Calculated properties

Q: What does MACE-MPA-0 (machine-learned potential) give for tetragonal SnNbSr2O6 [P4/m, no. 83]?
A: The bulk modulus B0 is 125 GPa.

Q: What does PET-OMAD-S (machine-learned potential) give for monoclinic Ge3Si2C [Cm, no. 8]?
A: The bulk modulus B0 is 79 GPa.

Q: What does PBEsol give for monoclinic Ta2YLaO8 [C2, no. 5]?
A: The bulk modulus B0 is 152 GPa.

Q: What does SevenNet-l3i5 (machine-learned potential) give for monoclinic AgIrCu2 [C2/m, no. 12]?
A: The bulk modulus B0 is 157 GPa.

Task: estimate the PBE result for B2 NiSi.
Answer: bulk modulus B0 175 GPa
In the lab, NiSi (Pnma) shows a bulk modulus of 165 GPa (powder, 300 K, synchrotron X-ray diffraction in a diamond anvil cell).

Q: What does MACE-MPA-0 (machine-learned potential) give for Cd4SSeTe2 [P3m1]?
A: The bulk modulus B0 is 38 GPa.

Q: What does SevenNet-l3i5 (machine-learned potential) give for RuCo2TiSi8 [P4/mmm]?
A: The bulk modulus B0 is 143 GPa.

Q: What does PBEsol give for rhombohedral LuCsF4 [R-3m, no. 166] (on the lattice of RbLuF4)?
A: The bulk modulus B0 is 86 GPa.